Simulation summary

## NaGaOSe in P-62m
DFT (r2SCAN) results
crystallographic density Dx: 3.25 g/cm3
signed distance to the hull of all other phases (positive above): 12 meV per atom
cohesive energy Ec: 3.86 eV per atom

## alpha-boron trioxide
DFT (r2SCAN) results
piezoelectric d coefficient for hydrostatic loading: 0.0 pC/N
maximum shear piezoelectric coefficient: 3.0 pC/N
max. thickness-shear k²: 1.5 %

## ordered CuAs1.5P0.5 in P-1
DFT (r2SCAN) results
theoretical smallest direct band-gap energy Eg,dir: 0.84 eV

## K2RhC6Sb2 in P-3m1
r2SCAN+rVV10 results
net magnetization: 0.00 μB/atom

## FrHg2 in Imma
DFT (r2SCAN) results
crystallographic density Dx: 8.56 g/cm3
signed distance to the hull of all other phases (positive above): -25 meV per atom
D(EF): 0.59 per eV per atom

## ScI3Cl2 in C2/c
r2SCAN, of the electrons alone, at long wavelengths results
birefringence Δn: 0.897
refr. index: 2.176

## CuAlTe2 in I-42d
DFT (r2SCAN) results
optical permittivity ε_opt: 8.59
min. optical phonon freq. (Γ point): 61 cm⁻¹
highest zone-centre vibrational frequency including the LO shift: 330 cm⁻¹
polar coupling factor 1/ε(∞) − 1/ε(0): 0.0178

## KAlSiS4 in I-4
DFT (r2SCAN) results
theoretical smallest direct band-gap energy Eg,dir: 4.15 eV

## KLiTe in F-43m
r2SCAN+rVV10 results
crystallographic density Dx: 3.33 g/cm3
cohesive energy Ec: 2.76 eV per atom

## wurtzite MgSe in P63mc
r2SCAN+rVV10 results
maximum thickness-extensional electromechanical coupling k_t²: 4.5 %
highest longitudinal piezoelectric charge constant: 11.1 pC/N
highest longitudinal piezoelectric stress constant: 0.48 C m⁻²
max. clamped-film piezoelectric constant e31,f: 0.43 C m⁻²
piezoelectric voltage coefficient g33 along the direction of its maximum: 159.4 mV m/N
highest thin-film figure of merit for energy harvesting (e31,f²/ε): 2.9 GPa

## NaICl4 in C2/m
hybrid DFT (HSE06) results
theoretical smallest direct band-gap energy Eg,dir: 3.35 eV

## Sr4Zr3(CN2)10 in P2221
hybrid DFT (HSE06) results
theoretical smallest direct band-gap energy Eg,dir: 3.85 eV

## WC-type ZrSe in P-6m2
DFT (r2SCAN) results
enthalpy of formation: -1.55 eV per atom

## α-SnSe in Pnma
DFT (r2SCAN) results
crystallographic density Dx: 5.80 g/cm3
signed distance to the hull of all other phases (positive above): -88 meV per atom
cohesive energy Ec: 3.35 eV per atom
experiment: density 6.18 g/cm³ (orthorhombic distorted rock salt, 300 K), cohesive energy 619 kJ/mol (heats of formation)

## Pt4Al5Si3 in P-43m
DFT (r2SCAN) results
enthalpy of formation: -0.84 eV per atom

## YNbGeH in I4/mmm
phonons alone in PBEsol, at 300 K results
electron mean free path at 300 K: 10.6 nm

## Ti4Pt3 in P4/mmm
DFT-PBEsol results
atomic volume: 16.5 Å^3/atom

## B4 magnesium sulfide
r2SCAN+rVV10, for one domain at 0 K results
abs(d33): 13.7 pC/N

## γ′-Cu3Al
DFT (r2SCAN) results
crystallographic density Dx: 7.50 g/cm3
signed distance to the hull of all other phases (positive above): -2 meV per atom
cohesive energy Ec: 4.02 eV per atom
D(EF): 0.32 per eV per atom

## AuReO4 in P3121, element: O
DFT (r2SCAN) results
mean screening shift of the O 1s core level: 1.20 eV

## NaAl5Ti2O12 in Pbam
DFT (r2SCAN) results
atomic volume: 10.2 Å^3/atom
experiment: volume 10.28 Å³/atom (diffraction)

## KAgCa2Cl6 in R3
r2SCAN+rVV10 results
atomic volume: 27.1 Å^3/atom

## Sr4Re7O28Cl in P1
DFT (r2SCAN) results
crystallographic density Dx: 4.60 g/cm3
signed distance to the hull of all other phases (positive above): 18 meV per atom
cohesive energy Ec: 5.72 eV per atom

## K3NaAu2As2 in C2/m
hybrid DFT (HSE06) results
theoretical smallest direct band-gap energy Eg,dir: 1.34 eV

## ThIrBeSi2 in I4mm
rev-vdW-DF2 results
net magnetization: 0.00 μB/atom

## BeBrCl in Cmmm
r2SCAN, of the electrons alone, at long wavelengths results
birefringence Δn: 0.148
refr. index: 1.703

## Sr2MgPt2 in Immm
DFT (r2SCAN) results
crystallographic density Dx: 7.94 g/cm3
signed distance to the hull of all other phases (positive above): 9 meV per atom
cohesive energy Ec: 4.16 eV per atom
D(EF): 0.44 per eV per atom

## Nb2GeB2 in P-6m2
DFT (r2SCAN) results
atomic volume: 12.4 Å^3/atom

## ordered Na0.5Li0.5O in P63/mmc
DFT (r2SCAN) results
atomic volume: 10.1 Å^3/atom

## tetragonal tin monoxide
r2SCAN with independent particles and HSE06's gap, where absorption reaches 1 per μm results
remark: by direct transitions alone, 2.11 eV above the indirect gap
photon energy at α = 1 × 10⁴ cm⁻¹: 2.72 eV

## CsRb2Ta(O2)4 in I-42m
DFT (r2SCAN) results
theoretical smallest direct band-gap energy Eg,dir: 4.12 eV

## AlSnF5 in P21
DFT (r2SCAN) results
atomic volume: 13.4 Å^3/atom